Simulation summary

As measured, Mo3Ga (Pm-3n) has a volume of 15.05 Å³/atom (45 K, diffraction).
Q: What does PBE give for A15 Mo3Ga?
A: The volume is 15.3 Å³/atom.